Calculated properties

1. monoclinic SnSi₂O₆ (C2), using the GeSi₂O₆ cell parameters: HSE06@PBE computed band gap 5.28 eV
2. monoclinic WMo₃S₆Se₂ (Cm), 2 GPa: PBE0@PBE computed band gap 1.82 eV
3. InGaS2 (I222): GGA-PBE computed band gap 0.21 eV
4. trigonal Ga₄Al₂NAs₅ (P3m1): PBE0 computed band gap 0.61 eV
5. marcasite-type ruthenium diarsenide (Pnnm), biaxially strained by +0.8% in the (001) plane: HSE06@PBE computed band gap 0.95 eV [experiment: unstrained RuAs2 (Pnnm): band gap 0.69 eV (powder, temperature-dependent resistivity)]
6. trigonal Co₃Cu₂ (P-3m1), +3.6% [0001] uniaxial strain, lateral dimensions fixed: BLYP computed band gap 0.00 eV
7. Pb2AsTaO6 (Amm2), +1% uniaxial strain along [001]: HSE06@PBE computed band gap 1.57 eV
8. monoclinic ZrS₂ (zirconium(IV) sulfide) (P2₁/c): LDA computed band gap 0.50 eV [experiment: ZrS2 (P-3m1): band gap 1.82 eV]
9. SbBN2 (P-6m2): HSE computed band gap 0.00 eV
10. cubic SnZrO₃ (Pm-3m): TPSS computed band gap 1.75 eV
11. trigonal Ge₂As₂Te₅ (P-3m1), biaxially strained by +2.4% in the (0001) plane, cell otherwise fixed: HSE06@PBE computed band gap 0.56 eV
12. rhombohedral Pb₂TeS (R-3m), biaxially strained by +1.5% in the (0001) plane: GW (G0W0@PBE) computed band gap 0.89 eV
13. wurtzite copper iodide (P6₃mc): HSE computed band gap 2.74 eV [experiment: CuI (F-43m): band gap 2.95 eV (298 K)]
14. hexagonal InGaSSe (P-6m2): r2SCAN+rVV10 computed band gap 0.99 eV
15. orthorhombic WMo₃S₈ (Pmm2): GFN1-xTB (tight binding) (remark: doubtful: it relaxed to a cell whose proportions differ from the given one's by over 8%) computed band gap 1.03 eV
16. monoclinic BaAl₂ZrO₆ (P2₁/m), 6 GPa: HSE06@PBE computed band gap 4.05 eV
17. HfZr3O8 (Amm2): HSE06@PBE computed band gap 6.15 eV
18. tetragonal SnBiSbS₄ (I-4m2): PW91 computed band gap 0.00 eV
19. trigonal ZrSi₂CGe₂ (P3m1): GGA-PBE computed band gap 0.00 eV
20. Mg3Sb2 (P-3m1): GGA-PBEsol (remark: doubtful: the k-points may have missed a band edge, or a crossing of bands) computed band gap 0.20 eV [experiment: band gap 0.82 eV (α, 298 K)]
21. WSeTe, sheet: HSE computed band gap 1.84 eV
22. delta-GaSe (P63mc): vdW-DF-cx computed band gap 0.76 eV [experiment: GaSe (P63mc): band gap 2.3 eV (film, 3 layers, 77 K, scanning tunnelling spectroscopy)]
23. orthorhombic ZnGeO₂ (Cmc2₁): rev-vdW-DF2 computed band gap 1.31 eV
24. orthorhombic ZnSnCSe (I2₁2₁2₁): GGA-PBE computed band gap 0.00 eV
25. orthorhombic ZrSi₂O₆ (C222), 12 GPa: GGA-PBEsol computed band gap 4.20 eV
26. rhombohedral CoCuAl₂ (R3m), biaxially strained by +1% in the (10-10) plane: GGA-PBE computed band gap 0.00 eV
27. monoclinic Nb₂TiVO₈ (Cm), biaxially strained by -2.4% in the (001) plane, cell otherwise fixed: HSE computed band gap 0.00 eV
28. tetragonal TaW₄Ru₃ (P4/mmm): revTPSS computed band gap 0.00 eV
29. tetragonal Ba₂ZrTiO₆ (P4/mmm), -0.8% strain applied along the [001] axis: HSE computed band gap 3.66 eV [experiment: unstrained Ba2ZrTiO6 (alloy, Pm-3m): band gap 3.3 eV (diffuse reflectance)]
30. rhombohedral Pb₂NBr (R-3m), using the Pb₂NI cell parameters: r²SCAN computed band gap 0.00 eV
31. NaLaZr2O6 (Fm-3m): HSE06@PBE computed band gap 4.83 eV
32. orthorhombic Ge₃Si₃N₈ (Imm2), biaxially strained by +2% in the (001) plane: optB86b-vdW computed band gap 2.10 eV